DFT results

compound, space group, system, functional, remark, result, measured
NbAuAl₂, No. 123, -, MACE-MPA-0 (machine-learned potential), -, bulk modulus B 156 GPa, -
AgPbSeF, P4/nmm, "-1.5% biaxial strain in the (001) plane, other dimensions held", HISS, -, calculated electronic band gap 2.3 eV, -
ScSCl, No. 187, -, r²SCAN0, -, calculated electronic band gap 3.4 eV, -
CaAgN, No. 131, -, r²SCAN, -, V/N 18 Å³/atom, -
Ni₂AuSi, No. 123, -, HISS, -, V/N 12 Å³/atom, -
InBN2, P-4m2, +1.5% uniaxial strain along [001], r²SCAN, -, elastic strain energy 2.333 meV atom⁻¹; longitudinal stress in uniaxial tension (+) or compression (−) 5.212 GPa, -
black orthorhombic CsPbI₃, -, -0.5% (001) biaxial strain, r²SCAN, -, lowest zone-center optical phonon frequency (negative if imaginary) 16.72 cm-1, -
Sn₃S₄Se₂, No. 12, uniaxial [010] strain of -3%, HSE06+D3(BJ), without LO-TO splitting, maximum zone-center phonon frequency (no LO-TO splitting) 347 cm-1, -
Ni₂Cu₃Al₂, No. 12, -, GGA-PBEsol, -, transverse acoustic velocity vT in polycrystalline form 2.910 km/s; Debye temperature from elastic wave velocities 428.9 K, -
Ag₂CdGeTe₄, No. 121, -, GGA-PBEsol, -, elastic tensor component C44 20.15 GPa; ν (Hill average) 0.363; aggregate compressional wave velocity VP 3.292 km/s; transverse acoustic velocity vT in polycrystalline form 1.526 km/s; Debye temperature from elastic wave velocities 162.5 K, -
V₃CrRu₄, No. 229, -, GGA-PBEsol, -, average DOS within approximately ±0.2 eV of the Fermi level 1.186 states/eV per atom; electron spin polarization in an energy window around EF 32.91 %; largest on-site spin moment 2.360 μB, -
La₂Pb₂SO₃Cl₂, No. 6, -, GGA-PBEsol, doubtful: the cell and its end members may not have kept one structure, energy relative to the composition-weighted average of LaPbO₂Cl and LaPbS₂Cl in their P21/m forms 79.96 meV atom⁻¹, -
Ag₂TeI₄, No. 87, -1.6% (100) biaxial strain, MACE-MPA-0 (machine-learned potential), -, lowest zone-center optical phonon frequency (negative if imaginary) 32.90 cm-1, -
BiNbO₄, No. 36, -1% (001) biaxial strain, r²SCAN, -, lattice parameter a 3.876 Å; b 14.95 Å; lattice parameter c 5.691 Å; D_calc 7.370 g/cc; nearest-neighbor distance averaged over all atoms 2.010 Å; shortest bond length from Bi to its first coordination sphere 2.269 Å, unstrained BiNbO4 (phase not stated): density 7.297 g/cm³ (from XRD lattice parameters)
Ti₂TaMoC₄, No. 10, -, r²SCAN, -, formation energy per atom -0.8 eV atom⁻¹, -
HfZrTiN3, P-6m2, -, PET-MAD-S 1.6 (machine-learned potential), -, formation energy per atom -1.9 eV atom⁻¹, -
CaAg₂Se₂, No. 164, -, GGA-PBEsol, -, me* 0.08 mₑ, -
Li₂NaInCl₆, No. 146, -0.8% (10-10) biaxial strain, HSE, -, lowest zone-center optical phonon frequency (negative if imaginary) 79.93 cm-1, -
In₃NPAs, No. 44, -, r²SCAN, -, D_calc 5.662 g/cc; nearest-neighbor distance averaged over all atoms 2.408 Å; lattice parameter a 4.025 Å; b 4.029 Å; lattice parameter c 16.80 Å; average distance from the In site to the atoms in its nearest-neighbour shell 2.413 Å, -
W₂MnRu, No. 225, -, r²SCAN, -, average DOS within approximately ±0.2 eV of the Fermi level 0.982 states/eV per atom; electron spin polarization in an energy window around EF 20.87 %; largest on-site spin moment 2.443 μB, -
ordered W₀.₅Mo₀.₅Ru, No. 139, -, LDA, -, calculated electronic band gap 0.0 eV, -
LiHfPtTl, No. 216, -, HSE, -, formation energy per atom -0.7 eV atom⁻¹, -
SnSi8C, R3m, -, r²SCAN, -, formation energy per atom 0.3 eV atom⁻¹, -
Nb₅VSn₂, No. 115, -, LDA, -, average DOS within approximately ±0.2 eV of the Fermi level 1.549 states/eV per atom, -
Bi₃InS₆, No. 160, -, LDA, -, V/N 24 Å³/atom, -
cubic InN, -, -, GGA-PBEsol, -, V/N 16 Å³/atom, InN (P63mc): volume 15.39 Å³/atom (diffraction)
BaNi2As2, I4/mmm, on the lattice of BaRu2As2, r²SCAN, -, average DOS within approximately ±0.2 eV of the Fermi level 0.730 states/eV per atom; free-carrier plasma energy averaged over all directions 4.447 eV; free-carrier plasma energy in the ab plane 5.157 eV; unscreened plasma frequency along c 2.477 eV; direction-averaged ρλ 12.21 10⁻¹⁶ Ω m²; (ρλ)_ab 9.283 10⁻¹⁶ Ω m², "BaNi2As2 (I4/mmm): plasma energy 4.33 eV (roughly, in the basal plane, from the sum rule up to 7,500 cm⁻¹, at 300 K, by optical reflectance, on a single crystal); unstrained BaNi2As2 (I4/mmm): plasma energy 4.67 eV (single crystal, in the basal plane, 300 K, reflectance)"
Ti₃Zn₂Sn, No. 123, -, HSE, -, V/N 17 Å³/atom, -
CaCu4Zn2, I4/mmm, -, N12, -, V/N 15 Å³/atom, -
NaRhSe2, R3m, -, WC, -, me* 0.25 mₑ, -
Ta₂PtPd, No. 65, +1% (001) biaxial strain, LAK, -, average DOS within approximately ±0.2 eV of the Fermi level 0.606 states/eV per atom; mean carrier speed at the Fermi energy 5.521 10⁵ m/s; mean biaxial stress (tension positive) 4.484 GPa, -
SrTi2Ir3, P4/mmm, on the lattice of LaTi2Ir3, HSE, -, calculated electronic band gap 0.0 eV, -